[GGA-PBEsol] Ta5Cu3 (space group P4/mmm): volume = 15 Å³ per atom
[revTPSS] MgSc2Fe (space group P4/mmm), -1% biaxial strain in the (001) plane: volume = 19 Å³ per atom
[GGA-PBEsol] Fe6Co5Ni (space group Immm): volume = 11 Å³ per atom
[GGA-PBEsol] Nb2Mo2CN3 (space group P3m1): volume = 10 Å³ per atom
[r2SCAN+SOC] Sn2HgSeTe2 (space group Imm2): volume = 29 Å³ per atom
[SevenNet-l3i5 (machine-learned potential)] Sr2ScAuO6 (space group Fm-3m), at 3 GPa: volume = 13 Å³ per atom
[HSE06+D3] Te2PtS6 (space group C2/m), +1.5% uniaxial strain along [010]: volume = 25 Å³ per atom
[GGA-PBEsol] Co3CuAl2 (space group P3m1), at 3 GPa: volume = 11 Å³ per atom
[PET-MAD-S 1.6 (machine-learned potential)] In3Al3As4P2 (space group Cm): volume = 25 Å³ per atom
[GGA-PBEsol] Sc3AlIn2F14 (space group Imm2): volume = 13 Å³ per atom
[GGA-PBEsol] Zr5Tl (space group Cmmm), +2.4% biaxial strain in the (010) plane: volume = 22 Å³ per atom
[PET-OMat-S (machine-learned potential)] CaPbCu4O6 (space group Pmm2): volume = 14 Å³ per atom
[HSE06] Hg2Zn5S5Se2 (space group R3m), -0.8% biaxial strain in the (0001) plane: volume = 22 Å³ per atom
[MACE-MPA-0+D3(BJ) (machine-learned potential)] H6SeSBr2 (space group R3m): volume = 17 Å³ per atom
[PET-OMat-S (machine-learned potential)] Mn2Zn5Ga (space group Pbam): volume = 14 Å³ per atom
[rev-vdW-DF2] 1T-VTe2 (space group P-3m1), spins alternating (10-11) planes: volume = 25 Å³ per atom [experiment: VTe2 (C2/m): volume 24.47 Å³/atom (diffraction)]